Hf2V3Co [R-3m, #166] by DFT (r2SCAN) → lattice constant a 5.096 Å, unit-cell parameter c 12.35 Å, ρ 10.20 g/cm^3, mean nearest-neighbour (NN) spacing 2.673 Å, shortest V nearest-neighbour distance 2.530 Å, longest V bond length in the first coordination shell 2.548 Å
MgZnSe2 [R-3m, #166], (0001)-plane biaxial strain: -2% by DFT-PBEsol → lattice constant a 3.719 Å, unit-cell parameter c 18.83 Å, ρ 5.469 g/cm^3, mean nearest-neighbour (NN) spacing 2.641 Å, shortest Mg nearest-neighbour distance 2.699 Å, longest Mg bond length in the first coordination shell 2.699 Å
PdIn [Pm-3m] by DFT (r2SCAN) → lattice constant a 3.272 Å, ρ 10.49 g/cm^3, mean nearest-neighbour (NN) spacing 2.834 Å, average nearest-neighbor distance around Pd (CN = 8) 2.834 Å [experiment: a = 3.243 Å]
ZrNi6Al [P4/mmm, #123], (110)-plane biaxial strain: +1.5% by DFT (r2SCAN) → lattice constant a 3.670 Å, unit-cell parameter c 7.179 Å, ρ 8.081 g/cm^3, mean nearest-neighbour (NN) spacing 2.507 Å, shortest Ni nearest-neighbour distance 2.490 Å, longest Ni bond length in the first coordination shell 2.646 Å